First-principles data

[r²SCAN+D4] Cu4InGa3O8 (C2/m), neutral Ga vacancy (site 1 of 2), 32-atom cell (remark: doubtful): total magnetization of the cell = 3 μ_B
[PBE] GeSi2 (Cm), neutral missing silicon atom (site 2 of 8), 36-atom cell (remark: doubtful): total magnetization of the cell = 0.444 μ_B, maximum atom-resolved spin moment = 0.069 μ_B
[PET-OMAD-S (machine-learned potential)] Hf2Ti2C3N (R3m): c44 = 186.3 GPa, polycrystalline Poisson's ratio ν (Hill average) = 0.214
[PBE] InAlN2 (I-42d), mercury dopant on an aluminum site, 1 in 10 (remark: doubtful: it includes the strain energy of another functional's geometry): substitution energy = 6.74 eV
[r²SCAN] NbSnS4 (P-3m1), Ga substituting for Sn, 1 in 4: electronic density of states near the Fermi level (within about 0.4 eV) = 0.440 states/eV per atom
[SCAN] W2Mo3Si3 (Ibam): electronic density of states near the Fermi level (within about 0.4 eV) = 0.552 states/eV per atom
[PBE] CdHg3STe3 (Pmm2): Voigt–Reuss–Hill shear modulus = 13.01 GPa, VRH Young's modulus = 34.91 GPa, polycrystalline Poisson's ratio ν (Hill average) = 0.342, longitudinal sound velocity vl (polycrystalline) = 2.808 km s⁻¹, transverse acoustic velocity vT in polycrystalline form = 1.375 km s⁻¹, θD from elastic constants = 141.8 K
[PBE] NbMo (Pm-3m): unit-cell parameter a = 3.225 Å, density = 9.354 g/cm³, mean distance to the closest neighbouring atom = 2.792 Å, minimum interatomic distance = 2.792 Å
[PET-OMAD-S (machine-learned potential)] HfWO5 (Pmma), molybdenum dopant on a tungsten site, 1 in 4: substitution energy = 1.03 eV
[PBE] SrAuSi3 (I4mm), neutral silicon antisite on the gold site, 25-atom cell: electronic density of states near the Fermi level (within about 0.4 eV) = 0.260 states/eV per atom
[PBE] In8PAs7 (R3): unit-cell parameter a = 10.61 Å, cell parameter along the c axis = 13.03 Å
[revPBE] Y2AlSnSi2 (010) surface (C2/m), 6.2 Å film: specific surface energy = 0.86 J m-2
[PBE] BaSrZrTiO6 (Pmmm): average distance from Sr to its 12 nearest neighbors = 2.883 Å
[BLYP] baddeleyite-type TaNO (010) surface, 10.1 Å film: electron affinity = 2.10 eV
[LDA+SOC] Mg3Au (P6_3/mmc): electronic density of states near the Fermi level (within about 0.2 eV) = 0.303 states/eV per atom
[PBE+D3(BJ)] In2SbBi (P4mm): unit-cell parameter a = 4.855 Å, cell parameter along the c axis = 4.814 Å, density = 8.202 g/cm³, mean distance to the closest neighbouring atom = 3.056 Å, average distance from In to its 12 nearest neighbors = 3.437 Å
[PBEsol] Pt2Si (010) surface (Pnma), 3.6 Å film (remark: doubtful): electronic density of states near the Fermi level (within about 0.2 eV) = 0.380 states/eV per atom
[PBE] CsSeO4 (001) surface (I4_1/amd), 14.6 Å film (remark: doubtful: it includes the strain energy of another functional's geometry): specific surface energy = 0.07 J m-2
[PBE] SiGe (001) surface (C2/c), 13.9 Å film, hydrogen-capped (remark: doubtful: it includes the strain energy of another functional's geometry): γ (relative to bulk and molecular H2) = 0.540 J m-2
[PBE] Si (R-3m), phosphorus on a lattice site, under -2.4% of biaxial strain in the (111) plane, 1 in 32: substitution energy = 0.03 eV
[rVV10+U] SrNiO2 (Cmcm): electronic density of states near the Fermi level (within about 0.4 eV) = 0.241 states/eV per atom, spin polarisation of the electronic states near the Fermi level = -17.91 %, maximum atom-resolved spin moment = 1.170 μ_B
[PET-OMat-S (machine-learned potential)] YAuGe (11-20) surface (P6_3mc), 6.6 Å film: specific surface energy = 1.14 J m-2
[LDA] SiO2 (C2221), (110) surface, 4.3 Å film: calculated bandgap energy = 5.55 eV [experiment: bulk SiO2 (quartz, P3121): band gap = 9.0 eV (approximate)]
[HSE06@PBE] Cd3Se2Te (11-20) surface (P3m1), 4.5 Å film: ionization potential (IP) = 6.16 eV
[PBEsol] Ga3P2As (Imm2), (010) surface, 11.7 Å film: electron affinity = 4.29 eV
[r²SCAN+rVV10] 2H-WTe2 (P6_3/mmc), sheet, 1 layer: calculated bandgap energy = 1.21 eV [experiment: WTe2 (6-layer polytype, Pmn21): band gap = 0.03 eV (film, doped, 2 layers, 10 K, ARPES)]
[PBEsol] GaAl2PAs2 (P3m1), neutral missing gallium atom, 24-atom cell, from the pure elements: formation energy = 3.42 eV
[LDA] InGa2Al3P6 (Cm), Si substituting for Ga (site 2 of 2), 1 in 6 (remark: doubtful: it includes the strain energy of another functional's geometry): substitution energy = 1.18 eV
[PBEsol] rock-salt SrTe (Fm-3m), barium dopant on a strontium site, 1 in 16: substitution energy = -0.01 eV
[r²SCAN+D3(BJ)] In4Se3S (Cm), sheet, 1 layer: CBM effective mass = 0.22 m₀
[PBEsol] TiZr2SiO8 (C2/m): CBM effective mass = 1.01 m₀
[r²SCAN] Na5ReO6 (C2/m): heat of formation = -1.91 eV/atom